Calculated properties

Compound & Symmetry & Case & Theory & Remark & Result & measured \\
\hline
Pt$_{3}$W & I4/mmm & at a pressure of 5 GPa & GGA-PBEsol & - & lowest zone-centre optic mode frequency (negative when imaginary) 116.2 1/cm & - \\
MoWTa$_{2}$C$_{2}$ & Pm & - & DFT-LDA & - & D(E) averaged from about 0.2 eV below to about 0.2 eV above E$_{F}$ 0.420 states/eV per atom & - \\
TiAg$_{2}$S$_{3}$ & Cc & - & GGA-PBEsol & - & polycrystalline transverse sound velocity 1.402 km s⁻¹; Θ$_{D}$ (elastic) 169.7 K & - \\
rhombohedral Cs$_2$K$_2$ZnSb$_2$ & R$\bar{3}$m, No. 166 & - & SOGGA & - & B$_{0}$ 12 GPa & - \\
Zr$_{4}$Te$_{3}$Se$_{5}$ & Cm & - & optB88-vdW & - & theoretical E$_{g}$ 0.00 eV & - \\
CaY2O4 & Cmcm & - & GGA-PBEsol & - & lowest zone-centre optic mode frequency (negative when imaginary) 31.28 1/cm; direction-averaged lattice contribution to the thermal conductivity at 300 K 4.735 W/mK; isotropic average of the lattice thermal conductivity tensor at 300 K in the absence of isotopic disorder 4.743 W/mK & - \\
Nb$_{2}$TaSi$_{6}$ & C222 & - & r²SCAN & - & cell parameter a 4.790 angstrom; lattice constant b 8.296 angstrom; lattice parameter c 6.571 angstrom; D$_{calc}$ 6.808 g cm⁻³; mean nearest-neighbour (NN) spacing 2.571 angstrom & - \\
In2TiF6 & C2/m & +1.5% shear strain between [001] and [010] & r²SCAN & doubtful: it relaxed to a cell whose proportions differ from the given one's by over 8%; without LO-TO splitting & top zone-centre optical mode 595 1/cm & - \\
AgCu$_{2}$K$_{3}$C$_{6}$ & C2/m & - & r2SCAN+D4 & - & orientationally averaged electronic relative permittivity ε$_{r}$,∞ 3.629; directionally averaged long-wavelength refractive index 1.905 & - \\
Ba$_{2}$SiO$_{4}$ (barium orthosilicate) & Fddd & - & GGA-PBEsol & without LO-TO splitting & top zone-centre optical mode 855 1/cm & Ba2SiO4 (Pnma): highest zone-centre phonon 910 cm⁻¹ (powder, Raman) \\
Zn$_{2}$PdLaSi & I4mm & - & HSE & - & D(E) averaged from about 0.2 eV below to about 0.2 eV above E$_{F}$ 0.318 states/eV per atom & - \\
AgGdO & P4/nmm & - & r²SCAN & - & lowest zone-centre optic mode frequency (negative when imaginary) 43.21 1/cm & - \\
CoZr$_{2}$ & I4/mcm & - & DFT-LDA & doubtful: it includes the strain energy of another functional's geometry & formation enthalpy -0.30 eV/atom & formation enthalpy -79.3 kJ/mol (by direct synthesis calorimetry) \\
Na2TlInBr4 & P2/m & +3% uniaxial strain along [100], other dimensions held & DFT-LDA & - & theoretical E$_{g}$^dir 2.328 eV & - \\
PtMg$_{2}$ & I4/mcm & in the unit cell of Mg$_{2}$Ni & GGA-PBEsol & - & ρ × λ parallel to the c axis 22.46 10⁻¹⁶ Ω m² & - \\
Ni$_{2}$ZrSi$_{2}$ & I4/mmm & in the unit cell of TaNi$_{2}$Si$_{2}$ & r²SCAN & - & lowest zone-centre optic mode frequency (negative when imaginary) 189.7 1/cm & - \\